DFT results

Al1 Fe1 La2 O6 (space group Fm-3m, no. 225), superlattice with 1/1 periodicity
functional: WC
density of states N(E) averaged over approximately E_F ± 0.4 eV: 0.312 states/eV per atom
near-E_F spin polarization: -18.35 %

cobalt metal (space group Fm-3m, no. 225)
functional: r²SCAN
density of states N(E) averaged over approximately E_F ± 0.4 eV: 0.776 states/eV per atom
near-E_F spin polarization: -68.13 %
maximum spin magnetic moment on a single atom: 1.922 μ_B
lab value: Co (cubic close-packed (fcc), nanocrystalline, Fm-3m): ordered moment 1.8 μB (film, 21.6 nm, for Co, 300 K, SQUID magnetometry)

Al2 Nb1 Pd4 Ti1 (space group P-3m1, no. 164), superlattice with 2/2 periodicity
functional: MS-PBEl
density of states N(E) averaged over approximately E_F ± 0.4 eV: 0.566 states/eV per atom

MgTaAu2 (space group P4/mmm)
functional: TPSS
density of states N(E) averaged over approximately E_F ± 0.4 eV: 0.549 states/eV per atom

ordered Cd0.5Hg0.5Se (space group P4/mmm, no. 123), superlattice with 1/1 periodicity
functional: HSE12s
density of states N(E) averaged over approximately E_F ± 0.4 eV: 0.202 states/eV per atom

Hf1 Ir3 Ni3 Zr1 (space group Pmm2, no. 25), superlattice with 1/1 periodicity
functional: optPBE-vdW
density of states N(E) averaged over approximately E_F ± 0.4 eV: 0.807 states/eV per atom

BaSrO8 (space group P2/m), 2 + 2 superlattice
functional: DFT-LDA
remark: doubtful: the cells may differ in a second way, such as a distortion that only some of them made, so their differences needn't come from the stated change
density of states N(E) averaged over approximately E_F ± 0.4 eV: 0.736 states/eV per atom

ordered Mo0.5W0.5FePt2 (space group P4/mmm, no. 123), superlattice with 1/1 periodicity
functional: LDA (VWN)
density of states N(E) averaged over approximately E_F ± 0.4 eV: 0.759 states/eV per atom
near-E_F spin polarization: -27.60 %
maximum spin magnetic moment on a single atom: 2.842 μ_B

Al1 Fe6 N1 Sc1 (space group P4/mmm, no. 123), superlattice with 2/2 periodicity
functional: HLE17
density of states N(E) averaged over approximately E_F ± 0.4 eV: 0.775 states/eV per atom
near-E_F spin polarization: -65.02 %
maximum spin magnetic moment on a single atom: 2.539 μ_B

Co1 Ge1 Si1 V1 (space group P21/m, no. 11), superlattice with 2/2 periodicity
functional: DFT-LDA
density of states N(E) averaged over approximately E_F ± 0.4 eV: 0.809 states/eV per atom

Ag4 Au2 In1 Sn1 (space group P3m1, no. 156), superlattice with 2/2 periodicity
functional: TPSS
density of states N(E) averaged over approximately E_F ± 0.4 eV: 0.314 states/eV per atom

N1 Y4 (space group C2/c, no. 15)
functional: vdW-DF-cx
density of states N(E) averaged over approximately E_F ± 0.4 eV: 1.264 states/eV per atom

Co1 Si1 V1 (space group P63/mmc, no. 194)
functional: vdW-DF3-opt1
density of states N(E) averaged over approximately E_F ± 0.4 eV: 1.032 states/eV per atom

C1 Mg1 Y3 (space group Pm-3m, no. 221)
functional: GGA-PBEsol
density of states N(E) averaged over approximately E_F ± 0.4 eV: 1.019 states/eV per atom

N2 Ti1 V1 (space group P-3m1, no. 164), superlattice with 3/3 periodicity
functional: r²SCAN
density of states N(E) averaged over approximately E_F ± 0.4 eV: 0.640 states/eV per atom

Al1 Cd1 Rh4 Ti1 Zn1 (space group P4/mmm, no. 123), superlattice with 1/1 periodicity
functional: WC
density of states N(E) averaged over approximately E_F ± 0.4 eV: 0.279 states/eV per atom